Calculated properties

hexagonal Mo3B (space group P6322, No. 182); r2SCAN; V/N: 13.8 Å³/atom
hexagonal Li4Ba3N (space group P63/m, No. 176); r2SCAN; V/N: 35.5 Å³/atom
tetragonal Ti4NiP (space group P4/mcc, No. 124); r2SCAN; V/N: 14.7 Å³/atom
Na2Tl2SI2 (space group I4/mmm); r2SCAN+rVV10; V/N: 34.8 Å³/atom
tetragonal Na2MnNiH6 (space group P4/mbm, No. 127); r2SCAN; V/N: 9.0 Å³/atom
Heusler DyAu2In; PBE; V/N: 21.4 Å³/atom; vs observed: volume = 20.40 Å³/atom (diffraction)
triclinic Tl5Fe3O7 (space group P1, No. 1); r2SCAN; V/N: 19.9 Å³/atom
orthorhombic C3H3S2Br (space group Cmcm, No. 63); r2SCAN+D4; V/N: 17.2 Å³/atom
tetragonal Mn5FeCo2As2 (space group P42/mmc, No. 131); r2SCAN; V/N: 13.8 Å³/atom
L21 Co2FeIn; PBE; V/N: 13.3 Å³/atom; vs observed: volume = 11.67 Å³/atom (diffraction)
tetragonal Rb2CrF6 (space group I4/mmm, No. 139); PBE; V/N: 18.6 Å³/atom; vs observed: Rb2CrF6 (Fm-3m): volume = 17.20 Å³/atom (diffraction)
Li5Cu10Al2Si3 (space group C2/m); r2SCAN; V/N: 11.9 Å³/atom
rhombohedral Cs2O (space group R-3m, No. 166); vdW-DF3-opt2; V/N: 32.6 Å³/atom
trirutile LiV2F6; r2SCAN+rVV10; V/N: 11.0 Å³/atom
hexagonal LiMgN2 (space group P63/mmc, No. 194); r2SCAN; V/N: 8.8 Å³/atom
orthorhombic CONBr (space group Cmc21, No. 36); r2SCAN+rVV10; V/N: 17.8 Å³/atom
cubic Sc2MnH6 (space group Fm-3m, No. 225); r2SCAN; V/N: 7.6 Å³/atom
tetragonal SrLaTiMoO6 (space group I-4, No. 82); r2SCAN; V/N: 12.5 Å³/atom
monoclinic SrCuFeF7 (space group C2/c, No. 15); r2SCAN; V/N: 14.3 Å³/atom
orthorhombic FeTeSe (space group Pmn21, No. 31); r2SCAN; V/N: 18.8 Å³/atom
Li2Ca (space group P6222); r2SCAN; V/N: 28.9 Å³/atom; vs observed: Li2Ca (Fd-3m): volume = 28.94 Å³/atom (diffraction)
monoclinic Lu2MgZrO6 (space group P21/c, No. 14); HSE06; V/N: 11.9 Å³/atom
orthorhombic BaPb2F6 (space group Pnma, No. 62); HSEsol; V/N: 16.2 Å³/atom
ScPaF8 (space group P-42c); r2SCAN+rVV10; V/N: 11.7 Å³/atom
tetragonal GdHfH4 (space group P4/mmm, No. 123); r2SCAN; V/N: 10.2 Å³/atom
monoclinic CuCl2 (space group C2/c, No. 15); r2SCAN+rVV10; V/N: 20.3 Å³/atom; vs observed: CuCl2 (C2/m): volume = 21.92 Å³/atom (diffraction)
rhombohedral La2CrMoO6 (space group R-3, No. 148); r2SCAN; V/N: 12.4 Å³/atom
λ-MnO2; PBE+U; V/N: 11.6 Å³/atom; vs observed: MnO2 (P42/mnm): volume = 9.24 Å³/atom (diffraction)
orthorhombic NdVO2N (space group Pna21, No. 33); r2SCAN; V/N: 11.6 Å³/atom
orthorhombic TaOsSi (space group Pnma, No. 62); r2SCAN; V/N: 14.8 Å³/atom
tetragonal Li3NbO4 (space group I-42m, No. 121); HSE06; V/N: 11.4 Å³/atom; vs observed: Li3NbO4 (C2/m): volume = 9.48 Å³/atom (300 K, diffraction)
K2MgTe2 (space group Ibam); PBE; V/N: 38.7 Å³/atom